Simulation summary

With DFT (PBEsol), we obtain for tetragonal Mn3WTi2 (P4/mmm, tetragonal) a near-EF spin polarization of -15.86 %, a shear modulus (VRH average) of 100.8 GPa, a Hill-averaged Young's modulus of 264.0 GPa, a single-crystal elastic constant C11 of 440.9 GPa, a single-crystal elastic constant C12 of 136.5 GPa and a single-crystal elastic constant C13 of 124.5 GPa.
Calculations on the (10-10) surface of hexagonal SnCdEu (P63mc, hexagonal) (slab thickness = 8.5 Å) with DFT (r2SCAN) yield a near-EF spin polarization of 76.75 % and a largest local spin magnetic moment μ_spin of 6.560 μ_B.
Calculations on the (101) surface of tetragonal TlCo2Se2 (I4/mmm, tetragonal) (slab thickness = 3.6 Å) with DFT (PBEsol) (remark: doubtful) yield a near-EF spin polarization of -20.03 % and a largest local spin magnetic moment μ_spin of 0.517 μ_B.
Calculations on the (010) surface of orthorhombic CoFe4 (Fmmm, orthorhombic) (slab thickness = 4.0 Å) with DFT (PBEsol) (remark: doubtful) yield a near-EF spin polarization of -44.22 %.
With DFT (r2SCAN), we obtain for Zn substituting for Ni in UNiSn (F-43m) (1 in 8) a near-EF spin polarization of 84.37 %, a M_tot per cell of 18 μ_B and a largest local spin magnetic moment μ_spin of 2.142 μ_B.
Calculations on the (100) surface of tetragonal FeNi (P4/nmm, tetragonal) (slab thickness = 4.9 Å) with DFT (PBEsol) (remark: doubtful) yield a near-EF spin polarization of -68.04 %.
With DFT (PBEsol), we obtain for a neutral Hf-on-V antisite in a sheet of HfTiV2Se8 (36-atom cell) (remark: doubtful: the cells may be in different spin or electronic states, so their differences needn't come from the stated change) a near-EF spin polarization of 16.41 % and a M_tot per cell of 3.206 μ_B.
Calculations on the neutral Co vacancy (site 1 of 2) in hexagonal Co6NbTi (P-6m2, hexagonal) (24 atoms per supercell) with DFT (PBEsol) yield a near-EF spin polarization of -3.49 %, a M_tot per cell of 1.183 μ_B and a largest local spin magnetic moment μ_spin of 0.179 μ_B.
With GAM, we obtain for TiNiSi-type CoMnGe a near-EF spin polarization of -24.93 % and a largest local spin magnetic moment μ_spin of 3.454 μ_B. In experiments on it, the ordered moment is 3.54 μB (for Mn, 1.2 K, neutron powder diffraction).
With DFT (r2SCAN), we obtain for the (11-20) surface of rhombohedral Ni3Pd2Co2 (R3m, rhombohedral) (slab thickness = 5.1 Å) a near-EF spin polarization of -55.13 % and a largest local spin magnetic moment μ_spin of 2.186 μ_B.
Calculations on V substituting for La in LaNiO3 (R-3c) (1 in 8) with r²SCAN-L yield a near-EF spin polarization of 35.22 %.
Calculations on a neutral Pd vacancy in UPdSb2 (P4/nmm) (32-atom cell) with rVV10 yield a near-EF spin polarization of -1.13 %, a M_tot per cell of 0.201 μ_B and a largest local spin magnetic moment μ_spin of 1.879 μ_B.
With DFT (r2SCAN), we obtain for the (100) surface of monoclinic Pd3Pt2Fe4 (C2/m, monoclinic) (slab thickness = 16.0 Å) (remark: doubtful) a near-EF spin polarization of -72.60 %.
Calculations on C replacing B (3-fold site) in orthorhombic Mn2TaB4 (Immm, orthorhombic) (1/20 substitution) with DFT (PBEsol) (remark: doubtful: the average over energy may be far from the value at the Fermi level itself, and can even change the other way) yield a near-EF spin polarization of -10.49 %.
With DFT (r2SCAN), we obtain for the neutral Sb vacancy (next to 1 Co and 3 Fe) in rhombohedral CoFeTi2Sb2 (R3m, rhombohedral) (24 atoms per supercell) (remark: doubtful) a near-EF spin polarization of -46.06 %, a M_tot per cell of 3.017 μ_B and a largest local spin magnetic moment μ_spin of 2.388 μ_B.
Calculations on the (100) surface of monoclinic Ni4MnGe (C2/m, monoclinic) (slab thickness = 3.7 Å) with DFT (r2SCAN) yield a near-EF spin polarization of -26.02 % and a largest local spin magnetic moment μ_spin of 3.593 μ_B.